Calculated properties

CrO2, (100) film, about 9 Å thick, with S for the outermost O by GGA-PBE => density of states within about 0.2 eV of the Fermi level 0.353 states/eV per atom, spin polarisation near the Fermi level 98.64 %, largest spin moment on one atom 2.447 μB
TiMoS4 (space group #187), iodine atom occupying a sulfur lattice site (I_{S}) (next to 3 Mo), 1 out of 16 by DFT-LDA (remark: doubtful: it includes the strain energy of another functional's geometry) => substitution energy 1.0 eV
γ-P3N5 (space group Imm2) by r²SCAN => lattice constant a 2.611 Å, lattice constant b 12.90 Å, lattice constant c 4.419 Å, density 3.636 g/cm³, mean distance to the nearest neighbour 1.658 Å, shortest distance between two atoms 1.569 Å; vs experiment: a = 2.613 Å (powder XRD, on the paper's own axes), density 3.65 g/cm³ (γ)
Sb4AsTe4Br, magnesium atom occupying an antimony lattice site (Mg_{Sb}) (site 4 of 4) in a sheet, 12.5% Mg doping by GGA-PBE (remark: doubtful) => work function 5.1 eV
1T-PtSe2 (space group #164), neutral vacancy on the platinum sublattice (V_{Pt}), (0001) biaxial strain ε = +1.5%, 27-atom cell, Pt-rich limit by GGA-PBE (remark: doubtful: it includes the strain energy of another functional's geometry) => formation energy 1.9 eV
r-TiAl2 by GGA-PBE => density of states within about 0.4 eV of the Fermi level 0.465 states/eV per atom
Ti2SnO6 (space group #21) by GGA-PBE => mean electronic relative permittivity 3.183
CuFe (space group #166), (11-20) face, film 7.4 angstroms in thickness by GGA-PBEsol => magnetic moment 1.3 μB per atom
WMoC2 (space group #164), boron atom occupying a carbon lattice site (B_{C}), 1 out of 18 by DFT-LDA => lattice constant a 2.888 Å, lattice constant c 5.688 Å, mean distance from the doped site to its 6 nearest neighbours 2.221 Å, change in volume per atom 0.529 %
Pb2SeS (space group P4/mmm) by WC (remark: doubtful: it includes the strain energy of another functional's geometry) => energy of mixing from PbS and PbSe in the Fm-3m structure 13.04 meV/atom
B2 RbBr, (110) face, film 11.5 angstroms in thickness by GGA-PBEsol => ionization energy 5.2 eV
Zn3S2Se (space group R3m) by GGA-PBEsol => volume 20 Å³ per atom
rutile TiO2 (space group #136), (110) face, film 6.4 angstroms in thickness by GGA-PBEsol (remark: doubtful: it includes the strain energy of another functional's geometry) => surface energy 0.4 J/m²; vs experiment: TiO2 (rutile, P42/mnm): mean surface energy 2.2 J/m² (surface enthalpy)
Mg2SnGeO6 (space group R3), Bi substituting for Sn, 1 in 4 by AM05 => calculated widest gap near the Fermi level 1.442 eV, calculated gap between filled and empty levels 0.000 eV
In2TeSe, sheet by HSE06@PBE (remark: doubtful) => ionization energy 6.0 eV
Bi2AsSbSe3Te3, 2D slab by HSE (remark: doubtful) => electron affinity 4.6 eV
Sc2In2GaN5 (space group R3m), S substituting for N (next to 3 In and 3 Sc), 1 in 20 by GGA-PBE (remark: doubtful: it includes the strain energy of another functional's geometry) => substitution energy 1.4 eV
RuSe2 (space group #205), (001) face, film 8.9 angstroms in thickness by GGA-PBEsol => electron affinity 4.4 eV
V4Zn5 (space group #139), indium atom occupying a zinc lattice site (In_{Zn}) (8-fold site), 10% In doping by GGA-PBEsol => lattice constant a 8.791 Å, lattice constant c 3.194 Å, mean distance from the doped site to its 8 nearest neighbours 2.726 Å, change in volume per atom 3.088 %
CdSb (space group #61), (100) face, film 12.8 angstroms in thickness by PET-MAD-S 1.6 (machine-learned potential) => surface energy 0.4 J/m²
Sr2AgO4 (space group I4/mmm), (001) surface, 18.7 Å film by AM05 => calculated band gap 0.0 eV
Fe (space group #225), (111) face, film 17.7 angstroms in thickness by SCAN (remark: doubtful: it includes the strain energy of another functional's geometry) => surface energy 3.1 J/m²; vs experiment: Fe (phase not stated): mean surface energy 1.95 J/m² (crystal-vapour)
IrPt (space group #59), (010) face, film 5.8 angstroms in thickness by GGA-PBE (remark: doubtful: it includes the strain energy of another functional's geometry) => surface energy 2.3 J/m²
K2Pb2PSb (space group P3m1), (11-20) surface, 8.9 Å film by DFT-LDA => electron affinity 3.4 eV
WCoSi (space group Pnma), (100) surface, 6.0 Å film by GGA-PBEsol => work function 4.6 eV
rock-salt CrN (space group #225), (110) face, film 4.3 angstroms in thickness by CHGNet 0.3.0 (machine-learned potential) (remark: not the ground state) => surface energy 0.9 J/m²
H2CoO2 (space group P-3m1), sheet, 2 layers by rev-vdW-DF2 => height between the outermost atoms 8.731 Å, mean spacing of the layers 4.636 Å
MgZn2O3 (space group #156), (11-20) face, film 8.2 angstroms in thickness by GGA-PBE => mean distance to the nearest neighbour 1.938 Å, distance between the film's outermost nuclei 6.552 Å, shortest distance between two atoms 1.863 Å
PtPdSi (space group I-4m2) by MS2 => density of states within about 0.4 eV of the Fermi level 0.396 states/eV per atom
beta-Si3N4, neutral vacancy on the nitrogen sublattice (V_{N}) (site 2 of 2), simulation box of 28 atoms by GGA-PBEsol (remark: doubtful) => net spin moment of the cell 0.305 μB, largest spin moment on one atom 0.043 μB
W2MoSi6 (space group #69) by GGA-PBE => lowest optical phonon at the zone centre (negative if imaginary) 135.9 cm⁻¹
Ag3Cu3Sn2 (space group Pmm2), Cd substituting for Ag (site 1 of 2), under -0.75% of biaxial strain in the (100) plane (on the ordered crystal's own axes), 8.33% Cd by r²SCAN => density of states within about 0.4 eV of the Fermi level 0.263 states/eV per atom